compound, space group, system, method, result, measured
PtRb2F6, #164, +1.5% shear deformation between [11-20] and [1-100], PBE, mean distance to the closest neighbouring atom 2.208 Å; minimum first-shell distance around Rb 3.045 Å; distance from Rb to its farthest first-shell neighbor 3.130 Å, -
GaYN2, #156, -, PBEsol, volumetric mass density 6.541 g cm⁻³; mean distance to the closest neighbouring atom 2.256 Å; cell parameter a 3.262 Å; lattice constant c 15.42 Å; ⟨d⟩ from the Ga site to its 6 NNs 2.215 Å, -
thortveitite-type Mg2As2O7, -, ε_biax = -2% in the (001) plane, PBEsol, calculated lowest direct bandgap 2.925 eV, -
ordered In0.5Ga0.5S, #23, -, MACE-MPA-0 (machine-learned potential), lowest zone-center optical phonon frequency (negative if imaginary) -70.86 cm-1, -
Se, #152, ε_biax = -1% in the (0001) plane, HSE06, calculated electronic band gap 1.01 eV, unstrained Se (P3121): band gap = 1.74 eV
GeSe, -, nanosheet, PET-OMat-S (machine-learned potential), lowest zone-center optical phonon frequency (negative if imaginary) 68.57 cm-1, -
zinc-blende GaAs, -, ε_biax = -3% in the (001) plane, PBEsol0, calculated lowest direct bandgap 1.868 eV, "unstrained GaAs (sphalerite, F-43m): band gap = 1.42 eV (298 K)"
Mn2CoNiGe2, P-6m2, -, MACE-MPA-0 (machine-learned potential), K0 134 GPa, -
InTlCaN2, #8, -, PBEsol, enthalpy of formation -0.24 eV per atom, -
cubic Y2O3, -, -, PBE, enthalpy of formation -3.55 eV per atom, "formation enthalpy = -1905 kJ/mol (cubic, 298 K)"
ordered Ta1.5Nb0.5O5, #6, "+2% equibiaxial strain in (001), other strain components zero", PBEsol, calculated lowest direct bandgap 2.801 eV, -
ZrN, #194, -, LDA, mean atomic volume 11.9 A^3/atom, ZrN (Fm-3m): volume = 11.99 Å³/atom (diffraction)
NaLiI6O16, P-4, at 2.5 GPa, HSE06+D3(BJ), calculated electronic band gap 4.10 eV, -
AlScInN3, P3m1, -, PBE, K0 197 GPa, -
HfSiO4, #65, -, LDA, enthalpy of formation -3.28 eV per atom, "HfSiO4 (I41/amd): formation enthalpy = -2050 kJ/mol (powder, 298 K, drop solution calorimetry)"
Zn6CdO7, #44, -, LDA, hole effective mass (harmonic mean over directions) 0.352 m_e, -
Al2Ru4NbTi, #123, ε_biax = -1% in the (001) plane, PET-OMAD-S (machine-learned potential), strain-induced change in total energy 3.665 meV atom⁻¹; half-trace of the in-plane stress tensor (compression negative) -4.267 GPa, -
Sn3NbTe8, #187, -, PBE, DOS within ~0.4 eV of EF 0.619 states/eV per atom, -
Ag2CO3, C2/m, -, r2SCAN, minimum first-shell distance around O 1.293 Å; distance from O to its farthest first-shell neighbor 1.297 Å, -
BiMn, #194, ε_biax = +2.4% in the (0001) plane, PBEsol, cell parameter a 4.313 Å; lattice constant c 5.528 Å; volumetric mass density 9.842 g cm⁻³; mean distance to the closest neighbouring atom 2.806 Å; minimum first-shell distance around Mn 2.764 Å; distance from Mn to its farthest first-shell neighbor 2.848 Å, "unstrained BiMn (NiAs type, P63/mmc): a = 4.3, c = 6.1 Å; unstrained BiMn (hexagonal, P63/mmc): density = 8.8 g/cm³"
Ba2CaTi3O9, P4/mmm, +1% biaxial strain in the (001) plane, PBE, mean atomic volume 12.8 A^3/atom, -
AuYLiP2, #47, -, PBEsol, mean atomic volume 16.7 A^3/atom, -
YScInN3, P3m1, +1.5% biaxial strain in the (0001) plane, PBE, lowest zone-center optical phonon frequency (negative if imaginary) 94.84 cm-1; mean electronic dielectric constant ε∞ 9.468, -
NiCrSb, #189, -, PET-OMat-S (machine-learned potential), lowest zone-center optical phonon frequency (negative if imaginary) 50.86 cm-1, -